{"compound": "Ca₄Po₃S", "space_group": "Pm3̄m", "method": "DFT (PBEsol)", "electron effective mass [m_e]": 0.33}
{"compound": "Ba₆S₅Te", "space_group": "C2/m", "method": "SCAN", "computed smallest direct gap [eV]": 2.451}
{"compound": "PtK₄P₂S₈", "space_group": "P1̄", "method": "MACE-MPA-0+D3(BJ) (machine-learned potential)", "remark": "without LO-TO splitting", "highest zone-center phonon [cm-1]": 572}
{"compound": "Y₃MgC", "space_group": "Pm3̄m", "system": "uniaxial strain ε = +1% along [110]", "method": "r2SCAN-L", "density of states within about 0.2 eV of the Fermi level [states/eV per atom]": 1.277, "energy relative to the unstrained cell [meV/atom]": 0.561, "uniaxial stress, positive in tension [GPa]": 1.003}
{"compound": "1T-NbTe₂", "space_group": "P3̄m1", "method": "rVV10", "volume [Å³/atom]": 27.9, "experiment": "NbTe2 (C2/m): volume = 26.20 Å³/atom (diffraction)"}
{"compound": "Ag₂Mo", "space_group": "R3̄m", "method": "DFT (PBEsol)", "volume [Å³/atom]": 16.1}
{"compound": "InCu₂Pd", "space_group": "P4/mmm", "method": "r2SCAN meta-GGA", "elastic Debye temperature [K]": 290.4}
{"compound": "PbRh₄Mg₄Si₃", "space_group": "I4mm", "method": "DFT (PBEsol)", "density of states within about 0.4 eV of the Fermi level [states/eV per atom]": 0.425}
{"compound": "AlScZnSSe₃", "space_group": "P1", "method": "SevenNet-l3i5 (machine-learned potential)", "bulk modulus [GPa]": 29}
{"compound": "C15 Cr₂Nb", "space_group": "Fd3̄m", "system": "+1.6% [001] uniaxial strain, lateral dimensions fixed", "method": "r2SCAN meta-GGA", "mean distance to the nearest neighbour [Å]": 2.587, "shortest distance from Nb to its first shell of neighbours [Å]": 2.871, "longest distance from Nb to its first shell of neighbours [Å]": 3.010}
{"compound": "Ta5Fe", "space_group": "P4/mmm", "system": "-1.2% biaxial strain in the (100) plane", "method": "r2SCAN meta-GGA", "lowest optical phonon at the zone centre (negative if imaginary) [cm⁻¹]": 64.46}
{"compound": "AlAuSr₂", "space_group": "R3m", "method": "HISS+SOC", "computed band gap [eV]": 0.00}
{"compound": "TiTe₄", "space_group": "P4/mcc", "method": "HSE06 hybrid DFT", "computed band gap [eV]": 0.00}
{"compound": "Cd5S4Se", "space_group": "Cm", "system": "+4.5% uniaxial strain along [010]", "method": "DFT (PBEsol)", "remark": "without LO-TO splitting", "highest zone-center phonon [cm-1]": 288}
{"compound": "Ni₂TaSi₂", "space_group": "I4/mmm", "method": "WC", "density of states within about 0.2 eV of the Fermi level [states/eV per atom]": 0.493}
{"compound": "TlCs₃F₄", "space_group": "R3m", "method": "optB88-vdW", "volume [Å³/atom]": 25.1}
{"compound": "beta-AlAgO₂", "system": "+4.5% [001] uniaxial strain, lateral dimensions fixed", "method": "r2SCAN meta-GGA", "energy relative to the unstrained cell [meV/atom]": 15.63, "uniaxial stress, positive in tension [GPa]": 8.645}
{"compound": "AuRb₂Br", "space_group": "Fm3̄m", "system": "lattice fixed to that of Cs₂AuBr", "method": "vdW-DF3-opt2", "computed band gap [eV]": 3.03}
{"compound": "PtSnSe", "space_group": "Pca21", "method": "DFT (PBEsol)", "elastic Debye temperature [K]": 288.4}
{"compound": "Ta3Al5", "space_group": "Cmmm", "method": "r2SCAN meta-GGA", "remark": "without LO-TO splitting", "highest zone-center phonon [cm-1]": 352}
{"compound": "NiPrB₂", "space_group": "Amm2", "method": "PBEsol+DMFT", "largest lasting moment of a d shell in the paramagnet [μB]": 0.079, "largest instantaneous moment of a d shell [μB]": 1.080, "mass enhancement of the quasiparticles": 1.095}
{"compound": "GaPOS₃", "space_group": "P1", "method": "GW (G0W0 from HSE06)", "computed band gap [eV]": 5.21}
{"compound": "8H-SiC", "method": "DFT (PBEsol)", "volume [Å³/atom]": 10.3, "experiment": "volume = 10.34 Å³/atom (8-layer polytype, diffraction)"}
{"compound": "Ti3Ge", "space_group": "Pm-3n", "method": "r2SCAN meta-GGA", "lowest optical phonon at the zone centre (negative if imaginary) [cm⁻¹]": 136.2}
{"compound": "ZrMgO₃", "space_group": "R3̄c", "method": "evGW@r2SCAN", "computed smallest direct gap [eV]": 6.591}
{"compound": "CN", "space_group": "Pnnm", "system": "(010) biaxial strain, ε∥ = -4.5%, ε⊥ = 0", "method": "HISS", "lowest optical phonon at the zone centre (negative if imaginary) [cm⁻¹]": 402.0}
{"compound": "NbS₂", "space_group": "P6₃/mmc", "method": "HSE06+D3(BJ)", "density of states within about 0.4 eV of the Fermi level [states/eV per atom]": 0.472}
{"compound": "VGe₂", "space_group": "I4/mmm", "method": "SOGGA11", "remark": "without LO-TO splitting", "highest zone-center phonon [cm-1]": 217}
{"compound": "SrLuSb", "space_group": "I4/mmm", "method": "r2SCAN meta-GGA", "formation energy [eV/atom]": -0.94}
{"compound": "VYS₄", "space_group": "P1̄", "method": "HSE06+D3", "longest distance from V to its first shell of neighbours [Å]": 2.155}
{"compound": "Ge₃SSeTe₄", "space_group": "P3m1", "system": "lattice fixed to that of Hf₃SSeTe₄", "method": "rVV10", "density of states within about 0.2 eV of the Fermi level [states/eV per atom]": 0.757}
{"compound": "Au₅Pt", "space_group": "C2/m", "system": "at p = 12 GPa", "method": "WC", "computed band gap [eV]": 0.00}